Computed values

The (010) surface of příbramite (CuSbSe2) (space group Pnma) (10.1 Å film) was studied in HSE06, where its theoretical minimum direct energy gap equals 1.602 eV.

In experiments on bulk ZnTe (F-43m), the band gap is 2.39 eV (2 K). the ZnTe (110) surface (4.4 Å slab) was studied in HSE06@PBE, where its theoretical minimum direct energy gap equals 3.156 eV.

the GaAl$_2$SbAs$_2$ (11$\bar{2}$0) surface (space group P3m1) (8.4 Å slab) was studied in HSEsol, where its theoretical minimum direct energy gap equals 1.868 eV.

Within GLLB-SC, the (010) surface of Cd3SSeTe (space group Imm2) (6.6 Å film) is found to have a theoretical minimum direct energy gap of 2.295 eV.